Calculated properties

At the SCAN+rVV10 level, trigonal Th₂NAsO (P3m1, no. 156) ((0001) biaxial strain, ε = +1.5%) shows a mean atomic volume of 20.1 Å³ per atom.
At the DFT-r2SCAN level, tetragonal Sr₂CuInO₃S (P4/nmm, no. 129) ((001) biaxial strain, ε = +1.6%) shows a lowest optical phonon frequency at Γ (imaginary shown as negative) of -60.56 cm^-1.
According to rVV10, 2H-tantalum(IV) sulfide (under uniaxial strain of +3% in the [112̄0] direction, other dimensions fixed) (remark: without LO-TO splitting) has a highest optical phonon frequency at Γ of 379 cm^-1. Experimentally, unstrained TaS2 (2H, P63/mmc) has a highest zone-centre phonon of 400 cm⁻¹ (Raman spectroscopy).
According to DFT-HSE06, cubic cadmium(II) selenide (F4̄3m, no. 216) (under uniaxial strain of +2% in the [110] direction, other dimensions fixed) has a theoretical smallest direct gap of 1.422 eV. Measurements on unstrained CdSe (sphalerite, F-43m) find a band gap of 1.7 eV (300 K, direct).
At the DFT-r2SCAN level, cubic Tl₃VSe₄ (I4̄3m, no. 217) ((111) biaxial strain, ε = +4.5%) shows a lattice parameter a of 7.945 angstrom, a ρ of 6.524 g/cm^3, a mean NN distance of 2.638 angstrom, a shortest V–neighbor distance in the first coordination shell of 2.268 angstrom, a maximum distance from V to its first-shell neighbors of 2.291 angstrom and a strain component in the direction normal to (111) of -4.643 %.
At the r2SCAN+D3(BJ) level, Bi2N (R-3m) shows a lowest optical phonon frequency at Γ (imaginary shown as negative) of -169.7 cm^-1.
At the HISS level, monoclinic Ag₂CdSnSe₂S₂ (Pm, no. 6) shows a theoretical energy band gap of 0.66 eV.
At the DFT-HSE06 level, rhombohedral La₆IrO₁₂ (R3̄, no. 148) (under uniaxial strain of +2.4% in the [0001] direction, other dimensions fixed) shows a highest spin moment of any atom of 1.500 Bohr magnetons, an elastic strain energy of 5.338 meV atom⁻¹ and a uniaxial stress σ (positive in tension) of 4.242 GPa.
According to DFT-HSE06, monoclinic CuGaW₂O₈ (C2/c, no. 15) has a theoretical energy band gap of 2.12 eV.
At the rVV10 level, orthorhombic Zr₂TiTe₂ (Cmcm, no. 63) shows a theoretical energy band gap of 0.00 eV.
At the DFT-PBEsol level, tetragonal Ba₃PdO₄ (I4/mmm, no. 139) (remark: doubtful) shows a harmonic mean of the directional hole effective masses of 2.244 m0.
At the MACE-MPA-0 (machine-learned potential) level, Mn5Rh (P-62m) shows a bulk modulus K of 127 GPa.
At the DFT-PBEsol level, Mn2Co3Tl (Cmmm) shows a lowest optical phonon frequency at Γ (imaginary shown as negative) of 79.49 cm^-1.
At the PET-MAD-S 1.6+D3(BJ) (machine-learned potential) level, rhombohedral Sn₂PAs (R3m, no. 160) shows a mean atomic volume of 31.5 Å³ per atom.
At the N12 level, monoclinic Fe₁₀SiGe (C2/m, no. 12) shows a total magnetic moment per atom of 1.59 μB/atom.
At the DFT-PBEsol level, tetragonal RbAuC₂ (P4₂/mmc, no. 131) shows an average high-frequency dielectric constant of 4.076, a long-wavelength refractive index n∞ averaged over polarisation directions of 2.019 and a birefringence (ne − no) of -0.450.
According to DFT-r2SCAN, rhombohedral KYS₂ (R3̄m, no. 166) ((112̄0) biaxial strain, ε = +1%) (remark: without LO-TO splitting) has a highest optical phonon frequency at Γ of 271 cm^-1.
According to r2SCAN+D4, α-lithia (+1.5% uniaxial deformation along [001]) has a static dielectric constant κ of 7.0. In experiments on unstrained Li2O (Fm-3m), the static permittivity is 6 (at 7-15 GHz, before irradiation, microwave cavity perturbation).
According to DFT-r2SCAN, rhombohedral AlGeSb (R3̄m, no. 166) has a density of states N(E) averaged over approximately EF ± 0.2 eV of 0.060 states/eV per atom.
According to DFT (LDA), MgCN2 (R-3m) (+2% uniaxial strain along [0001]) has an elastic strain energy of 4.856 meV atom⁻¹ and a uniaxial stress σ (positive in tension) of 7.433 GPa.
According to DFT-HSE06, RbNa2H3 (Immm) has a theoretical energy band gap of 4.06 eV.
According to DFT-PBEsol, tetragonal LaRuNAs (P4/nmm, no. 129) has an elastic stiffness coefficient c33 of 310.8 GPa, an elastic stiffness coefficient c44 of 73.17 GPa, a Voigt-Reuss-Hill Poisson ratio ν_VRH of 0.290, a longitudinal sound velocity vl (polycrystalline) of 5.635 km s⁻¹, a S-wave velocity of the polycrystalline material of 3.064 km s⁻¹ and a θD from elastic constants of 396.2 K.
At the PET-OMAD-S (machine-learned potential) level, HgZn3Te4 (P3m1) shows an elastic stiffness coefficient c44 of 16.06 GPa, a Voigt-Reuss-Hill Poisson ratio ν_VRH of 0.321, a longitudinal sound velocity vl (polycrystalline) of 3.328 km s⁻¹, a S-wave velocity of the polycrystalline material of 1.709 km s⁻¹ and a θD from elastic constants of 184.2 K.
According to HISS, tetragonal BaPtTe (I4₁md, no. 109) has a mean atomic volume of 28.8 Å³ per atom.
At the DFT-HSE06 level, tetragonal Nb₃CrMo₄ (P4/mmm, no. 123) shows a density of states N(E) averaged over approximately EF ± 0.2 eV of 0.442 states/eV per atom.
At the GAM level, rhombohedral CdZn₄Se₄Te (R3m, no. 160) shows a lowest optical phonon frequency at Γ (imaginary shown as negative) of 26.33 cm^-1.
According to DFT-HSE06, monoclinic Cs₂HfBr₂I₄ (C2/m, no. 12) (lattice parameters set to Tl₂HfBr₂I₄ values) has a mean NN distance of 2.979 angstrom and an avg. NN distance at the Cs site (5 neighbors) of 3.933 angstrom.
At the DFT-PBEsol level, tetragonal CoCuSn₄ (P4/mmm, no. 123) shows a mean atomic volume of 20.3 Å³ per atom.
According to DFT-HSE06, trigonal HfTa₃CN₃ (P3m1, no. 156) has a density of states N(E) averaged over approximately EF ± 0.2 eV of 0.320 states/eV per atom.
At the DFT-HSE06 level, orthorhombic Rb₂AuCl (Cmcm, no. 63) (under uniaxial strain of +2.4% in the [010] direction, other dimensions fixed) shows a lowest optical phonon frequency at Γ (imaginary shown as negative) of 24.75 cm^-1.
According to rVV10, rhombohedral Ge₂BiSbS₅ (R3m, no. 160) has a mean atomic volume of 24.6 Å³ per atom.
At the PET-MAD-S 1.6 (machine-learned potential) level, Hf2N2Se (P-3m1) shows a formation enthalpy of -1.91 eV/atom.